Computed values

CuGa3O5 (space group P2_1/m); DFT-r2SCAN; magnetic moment: 0.00 μB/atom
HfTi2(11-21) slab (space group P6/mmm); DFT-r2SCAN; work function: 3.45 eV
YMnO4 (space group I4_1/amd); DFT-r2SCAN; magnetic moment: 0.00 μB/atom
LiMg5Ni2O8 (space group Immm); r2SCAN+U; largest atomic moment: 1.69 μB; magnetisation: 0.24 T; lead of parallel spins over the best other order: 3 meV per magnetic atom
SrMnRuO5(10-1) slab (space group C2); DFT-r2SCAN; ionization potential: 4.77 eV
Sc2O3 (space group Pnma), spin-paired calculation; DFT-r2SCAN; volume: 11.3 Å³/atom [expt.: Sc2O3 (Ia-3): volume 11.89 Å³/atom (296 K, diffraction)]
Fe3NS2 (space group P1); DFT-r2SCAN; magnetic moment: 0.00 μB/atom
HgV2O6 (space group Pbcn); r2SCAN+rVV10; formation energy: -2.08 eV/atom
SnSF2 (space group P1); r2SCAN+rVV10; calculated band gap: 0.68 eV
BiGaO3 (space group Pm); optB86b-vdW; calculated least direct gap: 2.84 eV
ZrWO5 (space group P-1); r2SCAN+rVV10; formation energy: -2.93 eV/atom
Mn4N3 (space group C2/m); DFT-r2SCAN; density: 6.08 g/cm³; energy above competing phases: 6 meV/atom; cohesive energy: 4.48 eV/atom; states at Fermi level: 0.29 per eV per atom